orthorhombic MnP (Pnma): theory against experiment

Density. Calculations give 5.958 g/cm³ with PBE, 5.78 g/cm³ with r2SCAN and 5.85 g/cm³ with r2SCAN+rVV10. In the lab it is 5.71 g/cm³, 5.706 g/cm³ (X-ray) and 5.776 g/cm³ (X-ray).

Volume. Calculations give 11.89 Å³/atom with CHGNet 0.3.0 (machine-learned potential), 11.97 Å³/atom with PBE, 12.34 Å³/atom with r2SCAN, 11.95 Å³/atom with SevenNet-l3i5 (machine-learned potential), 11.82 Å³/atom with SevenNet-0 (machine-learned potential), 12.08 Å³/atom with PET-OMat-S (machine-learned potential) and 12.19 Å³/atom with r2SCAN+rVV10. In the lab it is 12.34 Å³/atom (diffraction).

Bulk modulus. Calculations give 106 GPa with r2SCAN. In the lab it is 116 GPa (MnP-type orthorhombic, high-pressure diffraction).